First-principles data

Formula	Symmetry	Case	Functional	Remark	Largest spin moment on one atom [μB]	measured
ordered Ge₀.₅Si₀.₅CrSe₃	R3	2D sheet, 2-layer-thick film	LDA	-	2.821	-
KFeCl₄	P2₁/c	-	PBEsol	-	3.725	-
CsTiF3	Pm-3m	-	vdW-DF-cx	-	1.724	-
ordered NaCl₀.₇₅Br₀.₂₅	Immm	neutral chlorine vacancy (V_Cl) (site 1 of 2), 32-atom supercell at -0.75% (100) epitaxial strain	PBE	-	0.015	-
ilmenite CoTiO₃	-	-	PBE	-	2.447	ordered moment 3.08 μB (ilmenite, for Co, 1.5 K, neutron powder diffraction)
BaSrCuO₃	Pmmn	-	r2SCAN	doubtful	0.156	-
Al₂NP	R3m	neutral nitrogen vacancy (V_N), simulation box of 28 atoms	mBJ	-	0.050	-
RbNiCl3	P63/mmc	-	HSE06	-	1.683	ordered moment 1.2 μB (for Ni, neutron diffraction)